Compound & Symmetry & Case & Theory & Remark & Result & expt. \\
\hline
S2 Sc2 Te1 (010) surface & Immm & 7.6 Å film & HSE06 & - & calculated minimum direct band gap 2.194 eV & - \\
InGa4N2As3 & R3m & (11-20) surface, 3.7 Å film & PBEsol & - & calculated minimum direct band gap 1.766 eV & - \\
Fr2SnI4 & I4/mmm & (100) surface, 9.2 Å film & TASK & - & calculated minimum direct band gap 1.916 eV & - \\
As2 Ga1 In1 (100) surface & P-4m2 & 14.5 Å film & HSE06 & - & calculated minimum direct band gap 1.177 eV & Ga0.5In0.5As (alloy, F-43m): band gap 0.72 eV (polycrystal, 300 K, direct, n = 5e16 to 2.5e18 cm-3, photoconductivity) \\
At1 F1 Ra1 (101) surface & P4/nmm & 8.3 Å film & HSE06 & - & calculated minimum direct band gap 3.260 eV & - \\
La2 O3 (0001) surface & R-3c & 5.1 Å film & r²SCAN+D4 & - & calculated minimum direct band gap 2.835 eV & La2 O3 (C-form, Ia-3): optical gap 5.6 eV (film, onset of strong absorption, UV absorption edge) \\
ThOHCl & R-3m & sheet, 2 layers & HISS & - & calculated minimum direct band gap 6.273 eV & - \\
As1 Cs2 F5 (100) surface & I4mm & 13.2 Å film & HSE06 & - & calculated minimum direct band gap 5.958 eV & - \\
Br6 Ge2 Pb1 & C2/m & 2D sheet, 1 layer & HSE06 & - & calculated minimum direct band gap 3.529 eV; harmonic average of the effective mass of holes over crystal directions 1.318 m_e & - \\
LiBaBi & P4/nmm & (100) surface, 12.4 Å film & HSE06 & - & calculated minimum direct band gap 1.226 eV & - \\
TlCuZrSe3 & Cmcm & - & HSE06 & - & calculated minimum direct band gap 1.095 eV & - \\
Se2 Zr1 & P-6m2 & 2D sheet, 5 layers & LDA & doubtful: the gap is so narrow that the bands may be crossed or inverted & calculated minimum direct band gap 0.942 eV & bulk Se2 Zr1 (P-3m1): smallest direct gap 1.61 eV \\
Cd2 Mg1 S6 Zn3 (10-10) surface & P31m & 17.6 Å film & HSE06 & - & calculated minimum direct band gap 3.212 eV & - \\
Ca1 Hf1 N2 (11-20) surface & R-3m & 11.4 Å film & r²SCAN+D3(BJ) & - & calculated minimum direct band gap 0.983 eV & - \\
double perovskite Sr$_2$ScSbO$_6$ (010) surface & P2$_1$/c & 5.7 Å film & PBEsol & - & calculated minimum direct band gap 2.590 eV & - \\
Ba1 Si1 Te3 (100) surface & P-1 & 22.6 Å film & SCAN+rVV10 & - & calculated minimum direct band gap 1.420 eV & - \\
Al1 Mo1 N2 (11-20) surface & P3m1 & 6.0 Å film & HSE06 & - & calculated minimum direct band gap 0.879 eV & - \\
CdHgSe2 & Cm & (010) surface, 8.7 Å film & HISS & - & calculated minimum direct band gap 1.952 eV & - \\
Br5 Cs1 Rb4 & Immm & - & HSE12s & - & calculated minimum direct band gap 5.443 eV & - \\
Ge1 O6 Sc1 Ta1 (100) surface & P4$_2$nm & 9.3 Å film & r²SCAN+D3(BJ) & - & calculated minimum direct band gap 3.176 eV & - \\
Mg1 Pb2 Se3 (10-10) surface & P-3m1 & 7.2 Å film & GW (G0W0@r²SCAN) & - & calculated minimum direct band gap 2.133 eV & - \\
Ge1 O4 Sn1 & Pmmm & - & PBEsol & - & calculated minimum direct band gap 0.732 eV & - \\
Mg2 Pb3 S3 Se2 (11-20) surface & R3m & 8.1 Å film & AM05 & doubtful: the cells may differ in a second way, such as a distortion that only some of them made, so their differences needn't come from the stated change & calculated minimum direct band gap 1.874 eV & - \\
LiInSi2O6 & C2/c & (001) surface, 7.6 Å film & HSE06 & - & calculated minimum direct band gap 3.292 eV & - \\
Al4 As1 Ga1 P4 (010) surface & Cm & 5.8 Å film & HSE06 & - & calculated minimum direct band gap 1.298 eV & - \\
InAlS2 & C2 & (100) surface, 15.0 Å film & HSEsol & - & calculated minimum direct band gap 1.681 eV & - \\
Rb5Cl4I & C2/m & (100) surface, 6.8 Å film & HSE06 & - & calculated minimum direct band gap 4.208 eV & - \\
Rb2 Se4 Sn2 Sr1 & C2/m & - & r²SCAN+D3(BJ)-ATM & - & calculated minimum direct band gap 1.050 eV & - \\
KLi2As & R-3m & (11-20) surface, 11.0 Å film & HSE06 & - & calculated minimum direct band gap 0.999 eV & - \\
As3 Ga2 In1 (100) surface & C2 & 12.3 Å film & r2SCAN & - & calculated minimum direct band gap 1.126 eV & - \\
Cd1 Se2 Te3 Zn4 & Cm & - & r²SCAN+D3(BJ)-ATM+SOC & - & calculated minimum direct band gap 1.118 eV & - \\
I6 Li2 Se1 & R-3 & 2D sheet, 1 layer & MS0 & - & calculated minimum direct band gap 2.214 eV & - \\